TiPtSe<sub>2</sub>Te<sub>2</sub> (space group P-3m1) was studied in PBEsol, where its magnetic moment equals 0.0 μB per atom.
Within LDA+U, CrO (space group P4<sub>2</sub>/mmc) (biaxially strained by +1.6% in the (001) plane) is found to have a magnetic moment of 0.0 μB per atom.
Co3Cu3Sn2 (space group Pmm2) (-2.4% uniaxial strain along [100]) was studied in PBE, where its magnetic moment equals 0.3 μB per atom.
Within PBEsol, Mn4InAlB4 (space group Cmmm) (remark: doubtful: it relaxed to a cell whose proportions differ from the given one's by over 8%) is found to have a magnetic moment of 0.1 μB per atom.
Within PBE, NaMn<sub>7</sub>O<sub>7</sub>F (space group P3m1) (remark: not the ground state) is found to have a magnetic moment of 2.2 μB per atom.
antiperovskite Fe<sub>3</sub>RhN (biaxially strained by -1% in the (001) plane) was studied in PBE, where its magnetic moment equals 1.8 μB per atom. As measured, unstrained Fe3RhN (Pm-3m) has a saturation moment per atom of 1.66 μB (powder, saturation magnetisation).
SnFeH2 (space group Cmmm) was studied in PBE, where its magnetic moment equals 0.5 μB per atom.
Within LDA, Ni<sub>2</sub>Cu<sub>2</sub>N (space group P4/mmm) is found to have a magnetic moment of 0.0 μB per atom.